When MoTi₂HfN₄ (P3m1) is calculated with PBEsol, the lowest optical phonon frequency at Γ (imaginary shown as negative) is 95.32 cm-1, the ρab (phonon-limited, 300 K) is 79.24 micro-ohm cm, the phonon resistivity ρph parallel to c at room temperature is 63.57 micro-ohm cm, the total EPC strength λ is 0.862 and the 300 K electron mean free path is 1.836 nm.
When Nb4W5 (P-3m1) is calculated with HSE06, the lowest optical phonon frequency at Γ (imaginary shown as negative) is 114.9 cm-1.
When 2H-VSe₂ (P6₃/mmc) is calculated with HSE06 (remark: doubtful: it includes the strain energy of another functional's geometry), the enthalpy of formation is -0.87 eV/atom.
When α-PbO2-type GeO₂ is calculated with HSE06, the mean atomic volume is 9.1 Å^3/atom. As measured, GeO2 (P42/mnm) has a volume of 9.21 Å³/atom (diffraction).
We ran r2SCAN+rVV10 on AlCoGe (P4/nmm) ((110) plane strained biaxially by +1%) and found that its N(E) within ~0.2 eV of EF is 0.334 states/eV per atom, its spin polarization ratio near the Fermi energy is 21.29 %, its maximum spin magnetic moment on a single atom is 0.659 Bohr magnetons, its strain-induced change in total energy is 2.593 meV per atom and its ⟨σ∥⟩ (tension positive) is 2.903 GPa.
When Mg₃SSe₂ (Immm) is calculated with TM, the enthalpy of formation is -1.38 eV/atom.
We ran r2SCAN on CdLiP (R-3m) (remark: doubtful) and found that its me* is 0.15 mₑ.
We ran HSE06 on Ca₂RbCl₅ (Immm) (under +3.6% shear between [010] and [100]) (remark: without LO-TO splitting) and found that its highest phonon wavenumber at q = 0 (without LO–TO splitting) is 245 cm-1.
When NbPt5 (P2/m) is calculated with WC, the N(E) within ~0.4 eV of EF is 0.791 states/eV per atom.
We ran r2SCAN on Hg₄MgS₃Te₂ (I-4m2) (remark: doubtful: the gap is so narrow that the bands may be inverted) and found that its hole effective mass mh* harmonically averaged over directions is 0.094 mₑ.
We ran PBEsol on Sn₂Si₃Ge₅ (R3m) and found that its mean atomic volume is 24.1 Å^3/atom.
We ran HSE06 on Ti₄CN₃ (Pmmm) (remark: without LO-TO splitting) and found that its highest phonon wavenumber at q = 0 (without LO–TO splitting) is 676 cm-1.
When MnBa₂TeO₆ (Fm-3m) is calculated with r2SCAN (remark: not the ground state), the enthalpy of formation is -2.32 eV/atom.
When TaNbMo2P4 (Amm2) is calculated with LDA, the N(E) within ~0.2 eV of EF is 0.464 states/eV per atom.
We ran HSE06 on AlInN₂ (R-3m) ((0001) biaxial strain, ε∥ = +3.6%, ε⊥ = 0) and found that its theoretical minimum direct band gap is 2.717 eV. As measured, Al0.5In0.5N (alloy, wurtzite, P63mc) has an optical gap of 2.56 eV (film, sputtered on sapphire, degenerate n-type 10^20-10^21 cm-3, Burstein-Moss shifted).
We ran SOGGA on Y₂C (Cmcm) and found that its mean atomic volume is 22.6 Å^3/atom. Experiment gives Y2C (R-3m) a volume of 22.71 Å³/atom (diffraction).
When TiWCN (R3m) (under 7.5 GPa pressure) is calculated with r2SCAN, the mean atomic volume is 9.8 Å^3/atom.
When PdMoZr₂ (Fm-3m) is calculated with LDA, the N(E) within ~0.2 eV of EF is 0.473 states/eV per atom, the VRH shear modulus G is 68.12 GPa, the isotropic Young's modulus in the Voigt–Reuss–Hill (VRH) scheme is 181.0 GPa, the elastic modulus C11 is 272.3 GPa, the elastic modulus C12 is 127.3 GPa and the elastic modulus C44 is 65.35 GPa.
We ran r2SCAN0 on FrK2I2Br (Cm) and found that its theoretical minimum direct band gap is 5.578 eV.
We ran SCAN on Ti₂CuRu (Fm-3m) and found that its mean atomic volume is 14.2 Å^3/atom.
We ran r2SCAN on PdP₂ (C2/c) (-2.4% [001] uniaxial strain) and found that its mean atomic volume is 16.6 Å^3/atom.
We ran PBEsol on Ga₂Ir₂La (I4/mmm) and found that its unit-cell edge length a is 4.260 Å, its c-axis lattice parameter is 10.11 Å, its density ρ is 11.99 g/cm3 and its nearest-neighbor distance averaged over all atoms is 2.629 Å.
When RhCu2Al (I4/mmm) is calculated with r2SCAN, the N(E) within ~0.2 eV of EF is 0.457 states/eV per atom, the average electron speed at the Fermi level is 6.088 10⁵ m/s, the direction-averaged Drude plasma frequency is 6.378 eV, the ħω_p,ab is 6.278 eV, the Drude plasma frequency for light polarized along c is 6.574 eV and the orientationally averaged ρλ figure of merit is 8.242 10⁻¹⁶ Ω m².
We ran r2SCAN+D3(BJ) on In₄Se₃S (R3m) ((0001) biaxial strain, ε∥ = +2%, ε⊥ = 0) and found that its theoretical energy band gap is 0.64 eV.
We ran PET-OMAD-S (machine-learned potential) on AuKC₂ (P4/mmm) and found that its mean atomic volume is 23.1 Å^3/atom.
When MgPd2Sb (Fm-3m) is calculated with r2SCAN (remark: without LO-TO splitting), the highest phonon wavenumber at q = 0 (without LO–TO splitting) is 225 cm-1.
We ran HSE06 on Sr2SnSiGe (Pm) and found that its mean atomic volume is 27.8 Å^3/atom.
When RhMnFe₂La₂Si₄ (C222) is calculated with PBEsol, the N(E) within ~0.4 eV of EF is 0.736 states/eV per atom, the spin polarization ratio near the Fermi energy is -10.97 %, the max. Γ phonon freq. (computed cell) is 425.9 cm-1, the maximum spin magnetic moment on a single atom is 0.751 Bohr magnetons and the enthalpy of mixing ΔH_mix from the I-4m2 end members LaFeRhSi₂ and LaFeMnSi₂ is 1.534 meV per atom.
We ran HSE06 on TeSe3O (P1) (-2% biaxial strain in the (010) plane) and found that its maximum distance from Te to its first-shell neighbors is 2.618 Å.
We ran PET-OMat-S (machine-learned potential) on ZnAu2Al (P4/mmm) (remark: doubtful: it relaxed to a cell whose proportions differ from the given one's by over 8%) and found that its elastic modulus C44 is 22.88 GPa and its Poisson's ratio νH in the Hill approximation is 0.458.
We ran r2SCAN on SiO2 (Cc) (-0.8% biaxial strain in the (010) plane) and found that its theoretical energy band gap is 6.38 eV. As measured, unstrained SiO2 (quartz, P3121) has a band gap of 9.0 eV (approximate).
When RbKPdBr2Cl2 (P2/m) is calculated with AM05, the enthalpy of formation is -1.43 eV/atom.